With HSE06@PBE, we obtain for MoO3-II [P21/m] a theoretical minimum direct band gap of 4.280 eV. Experimentally, MoO3 (orthorhombic alpha-MoO3, Pnma) has a smallest direct gap of 3.2 eV (nanostructure, diffuse reflectance spectroscopy).

Calculations on a sheet of Ti2Sn2S4TeSe3 with r2SCAN+D3(BJ)-ATM (remark: doubtful) yield a WF of 5.95 eV.

Calculations on NiCo$_{2}$Pt$_{4}$Fe [P-4m2] with WC yield a magnetic moment per atom of 1.04 μB per atom.

Calculations on indium orthovanadate [I4$_{1}$/a] with r2SCAN+rVV10 (remark: doubtful: it includes the strain energy of another functional's geometry) yield a heat of formation of -2.30 eV/atom.

With DFT-PBEsol, we obtain for the C16 CuAl$_{2}$ (101) surface (7.5 Å thick film) a mean distance to the closest neighbouring atom of 2.487 Å, a geometric slab thickness excluding atomic radii of 6.167 Å and a min. internuclear distance of 2.432 Å.

Calculations on the neutral point defect Va$_{Cl}$ (next to 3 K and 3 Na) in NaK$_{2}$Cl$_{3}$ [P-3m1] (-1.2% equibiaxial strain in (0001) ∥ cubic {111}, supercell size: 24 atoms) with PBE+D3(BJ) yield a theoretical largest spacing between adjacent energy levels near the Fermi level of 3.915 eV and a theoretical occupied-unoccupied gap of 0.020 eV.

With PBE+D3(BJ), we obtain for the point defect As$_{Se}$ in Ga$_{3}$InSeS$_{3}$ [P3m1] (substitution level 1/4) (remark: doubtful: the moment doesn't fit the electron count, so bands are partly filled on this k-mesh) a theoretical largest spacing between adjacent energy levels near the Fermi level of 0.593 eV and a theoretical occupied-unoccupied gap of 0.000 eV.

With DFT-PBE, we obtain for NbTaLi$_{2}$S$_{6}$ [R3] an atomic volume of 19.5 Å³/atom.

Calculations on a freestanding sheet of ordered WS$_{1.5}$Te$_{0.5}$ [Pmn2$_{1}$] (2-layer) with HSE06@PBE (remark: doubtful) yield an EA of 4.74 eV.

Calculations on the neutral point defect F$_{i}$ in NaCl-type sodium iodide (periodic cell with 32 atoms) with DFT (LDA) (remark: doubtful) yield a net spin magnetisation per cell of 0.002 Bohr magnetons and a largest local magnetic moment (spin contribution) of 0.000 Bohr magnetons.

Calculations on the neutral point defect Va$_{Zr}$ in ZrHf$_{2}$Se$_{6}$ [P-3m1] (vs. pure elements, 36 atoms/cell) with SevenNet-0 (machine-learned potential) (remark: doubtful: it includes the strain energy of another functional's geometry) yield a formation energy E$_{f}$ of 5.97 eV.

With DFT (LDA), we obtain for the MnP-type nickel monosilicide (100) surface [Pnma] (7.7 Å thick film) (remark: doubtful: it includes the strain energy of another functional's geometry) a γ$_{surf}$ of 2.56 J m-2.

Calculations on the RuSc$_{3}$C$_{4}$ (100) surface [Immm] (8.2 Å thick film) with r2SCAN+D3(BJ)-ATM yield an average DOS within approximately ±0.2 eV of the Fermi level of 0.526 states/eV per atom.

With HSE06@PBE, we obtain for a sheet of Sb3GaSeS3Te2 [Cm] (1 layer) (remark: doubtful) an ionization energy of 5.87 eV.

With DFT (LDA), we obtain for InAl3As2Sb2 [Pmm2] a directionally averaged hole effective mass (harmonic mean) of 0.151 mₑ.

Calculations on ordered InBr$_{0.25}$Cl$_{0.75}$ [Cm] with DFT-r2SCAN yield a theoretical density of 4.399 g cm⁻³, a mean distance to the closest neighbouring atom of 2.861 Å, an a-axis lattice constant of 8.735 Å, a cell length b of 9.048 Å, a unit cell dimension c of 6.558 Å and a conventional-cell β of 109.9 °.

Calculations on a freestanding sheet of 2H-tungsten telluride [P6$_{3}$/mmc] (3-layer) with HSE06@PBE yield an EA of 3.39 eV.

Calculations on Nb$_{2}$TiTaC$_{2}$ [P3m1] with DFT-PBE yield an a-axis lattice constant of 3.111 Å and a unit cell dimension c of 19.82 Å.

With DFT (LDA), we obtain for the neutral point defect Va$_{Mg}$ (12-fold site) in Mg$_{2}$Ca [P6$_{3}$/mmc] (in the magnesium-rich limit, using a cell of 36 atoms) (remark: doubtful: it includes the strain energy of another functional's geometry) a formation energy E$_{f}$ of 0.99 eV.

Calculations on the neutral point defect Si$_{Ir}$ in PtIrSi$_{2}$ [P2$_{1}$/m] (vs. pure elements, 32 atoms/cell) with DFT-PBE yield a formation energy E$_{f}$ of 3.02 eV.

With PBE+D3(BJ), we obtain for the ZnMgSSe (11-20) surface [R3m] (4.0 Å thick film) a theoretical minimum direct band gap of 3.074 eV.

With PET-OMat-S (machine-learned potential), we obtain for the point defect As$_{Te}$ (site 2 of 3) in Pt$_{4}$S$_{2}$Se$_{3}$Te$_{3}$ [P3m1] (substitution level 1/9) (remark: doubtful: it includes the strain energy of another functional's geometry) a substitution energy of -0.07 eV.

With DFT (LDA), we obtain for Sc2Ge2Se3S2 [P-3m1] (remark: doubtful: it includes the strain energy of another functional's geometry) a heat of formation of -1.08 eV/atom.

With DFT-PBE, we obtain for Al3InGa2As6 [P1] an energy of mixing ΔE$_{mix}$ (reference states: In$_{2}$GaAs$_{3}$ and Al$_{2}$GaAs$_{3}$, both in space group Imm2) of 5.380 meV atom⁻¹.

Calculations on the neutral point defect H$_{i}$ in rock-salt zirconium mononitride (in the nitrogen-rich limit, using a cell of 32 atoms) with DFT-r2SCAN (remark: doubtful: it includes the strain energy of another functional's geometry) yield a formation energy E$_{f}$ of 1.35 eV.

With LAK, we obtain for vanadium diboride [Cmmm] an average DOS within approximately ±0.4 eV of the Fermi level of 0.354 states/eV per atom.

Calculations on ScSbSe$_{2}$Te [R3m] with vdW-DF-cx (remark: doubtful: it includes the strain energy of another functional's geometry) yield a heat of formation of -0.89 eV/atom.

With DFT (LDA), we obtain for the (10-11) surface of Sn4As3 [R-3m] (7.2 Å film) (remark: doubtful: it includes the strain energy of another functional's geometry) a γ$_{surf}$ of 0.63 J m-2.

Calculations on a neutral Ga vacancy (next to 4 As) in Ga2AlAs2Sb [Imm2] (30-atom cell, from the pure elements) with SevenNet-l3i5 (machine-learned potential) yield a formation energy E$_{f}$ of 1.91 eV.

Calculations on Ni2GeSi [Pmm2] with DFT (LDA) yield an atomic volume of 11.7 Å³/atom.

Calculations on C54 titanium digermanide [Fddd] with DFT-r2SCAN yield an atomic volume of 15.8 Å³/atom. Experiment gives it a volume of 15.97 Å³/atom (diffraction).

With DFT-PBEsol, we obtain for a neutral Te vacancy in Cd3SeTe2 [C2] (24-atom cell) (remark: doubtful: the average over energy may be far from the value at the Fermi level itself, and can even change the other way) an average DOS within approximately ±0.4 eV of the Fermi level of 0.028 states/eV per atom.